Calculated properties

Compound	Symmetry	System	Functional	Remark	Result	measured
RbO2Cl	Cmcm	-	r2SCAN+D4	-	formation energy per atom -0.81 eV per atom	-
Pb3CdS2Se2	No. 160	-4.5% uniaxial strain along [11-20]	PET-OMAD-S (machine-learned potential)	-	mean atomic volume 25.5 Å³/atom	-
LiPd2In	No. 225	-	r2SCAN	-	mean atomic volume 15.5 Å³/atom	-
ZrWTiN2	No. 9	-	vdW-DF-cx	doubtful: it includes the strain energy of another functional's geometry	formation energy per atom -1.43 eV per atom	-
FeAl2Si	No. 194	-	WC	-	mean atomic volume 13.2 Å³/atom	-
Hf2CCd	No. 160	-	MACE-MPA-0 (machine-learned potential)	-	bulk elastic modulus 110 GPa	-
NbRhSb	F-43m	-	r2SCAN	-	mean atomic volume 19.8 Å³/atom	-
LuNiSiN	P4/nmm	-	PET-OMAD-S (machine-learned potential)	-	bulk elastic modulus 147 GPa	-
Cs2MgCl4	I4/mmm	-	PBEsol	-	computed E_gap 4.90 eV	-
YNaO2	C2/m	-	MACE-MPA-0 (machine-learned potential)	-	formation energy per atom -2.92 eV per atom	-
TiO2	No. 33	+1% uniaxial strain along [010]	r2SCAN	-	mean atomic volume 24.2 Å³/atom	unstrained TiO2 (P42/mnm): volume 10.40 Å³/atom (diffraction)
HfTiSi	No. 129	-	r2SCAN	-	crystallographic density D_x 8.234 g/cm^3; mean nearest-neighbor separation 2.691 Å; a 3.759 Å; cell length c 7.263 Å; ⟨d_NN⟩ (Hf site, 5-fold coordination) 2.756 Å	-